First-principles data

At the rVV10 level, AuInO2 (P4/mmm) shows a theoretical E_gap of 0.00 eV.
According to TASK, nickel phosphorus triselenide (R3, no. 146) (+1.5% (0001) biaxial strain, out-of-plane dimension fixed) has a net spin moment of 0.00 μB per atom.
At the DFT-HSE06 level, TiHfPb2O6 (P4mm, no. 99) shows a theoretical smallest direct gap of 3.923 eV.
According to DFT-PBEsol, iron palladium (R-3m, no. 166) has a volume per atom of 13.2 Å3/atom.
At the DFT-PBEsol level, scandium aluminate (R3c, no. 161) (ε_biax = -1.6% in the (0001) plane) shows a volume per atom of 9.6 Å3/atom. Experimentally, unstrained ScAlO3 (Pnma) has a volume of 9.30 Å³/atom (diffraction).
At the SCAN level, SnSb7 (R3m, no. 160) shows a theoretical E_gap of 0.00 eV.
At the DFT-PBEsol level, CuInO (Cmme, no. 67) (remark: doubtful) shows a volume per atom of 16.7 Å3/atom.
According to DFT-PBEsol, ordered Ge0.5Si2.5N4 (I-4, no. 82) has a volume per atom of 9.9 Å3/atom.
According to DFT-PBE, ordered Hf0.25Ti0.75 (Pmmm, no. 47) has a formation energy per atom of 0.08 eV atom⁻¹.
According to DFT-PBEsol, ordered Sc0.5Al0.5N (C2/m, no. 12) has a theoretical smallest direct gap of 1.635 eV.
At the SevenNet-0 (machine-learned potential) level, As2Os2O7 (Fd-3m, no. 227) shows a softest optical mode frequency at q = 0 (negative if unstable) of -285.7 cm^-1.
At the PBE+D3(BJ) level, RbKO8Br2 (R3m) shows a mass per unit volume of 2.761 g/cm3, a nearest-neighbor distance averaged over all atoms of 1.922 angstrom, a lattice constant a of 5.597 angstrom, a c-axis length of 27.43 angstrom and a ⟨d⟩ from the K site to its 3 NNs of 3.248 angstrom.
At the DFT-r2SCAN level, CaCH2O3Cl (C2/m) (-1.5% biaxial strain in the (001) plane) (remark: doubtful) shows an orientationally averaged effective hole mass (harmonic average) of 2.665 m_0.
At the DFT-PBEsol level, Ta6AlSiC4 (P-6m2) shows a volume per atom of 12.9 Å3/atom.
At the rev-vdW-DF2 level, ordered AlSe0.75S0.25 (P3m1, no. 156) (ε_biax = +3% in the (0001) plane) shows a theoretical smallest direct gap of 1.478 eV.
According to HSE06@PBE, θ-alumina (C2/m, no. 12) (pressure: 7.5 GPa) has a theoretical smallest direct gap of 7.050 eV. Experimentally, Al2O3 (α, R-3c) at ambient pressure has a band gap of 8.8 eV (300 K).
At the optB88-vdW level, titanium disulfide (P-3m1, no. 164) (using the SnS2 cell parameters) (remark: doubtful: the gap is so narrow that the bands may be crossed or inverted) shows a theoretical smallest direct gap of 0.139 eV.
At the DFT (LDA) level, MoCo3GeSi3 (R3) (at 6 GPa) shows a density of states within about 0.2 eV of the Fermi energy of 0.710 states/eV per atom.
According to DFT-PBEsol, ScPb2NbO6 (P4/mmm) has a formation energy per atom of -2.34 eV atom⁻¹.
According to DFT (LDA), a sheet of HgCl2 (remark: without LO-TO splitting) has a maximum zone-center phonon frequency (no LO-TO splitting) of 233 cm^-1.
According to DFT-PBE, ZrTaNb2N4 (R-3m) (at 12 GPa) has a density of states within about 0.2 eV of the Fermi energy of 0.375 states/eV per atom.
According to PET-MAD-S 1.6 (machine-learned potential), beta-K2SO4-type barium orthosilicate (pressure: 4 GPa) has a volume per atom of 15.3 Å3/atom. When Ba2SiO4 (Pnma) at ambient pressure is measured, the volume is 15.84 Å³/atom (diffraction).
At the DFT-PBEsol level, a sheet of tungsten disulfide (-1% equibiaxial in-plane strain) shows an E_vac − E_CBM of 3.74 eV.
At the rVV10 level, Sc2Ge2Te5 (P-3m1, no. 164) (ε_biax = -1% in the (0001) plane) shows a CBM effective mass of 0.57 m_0.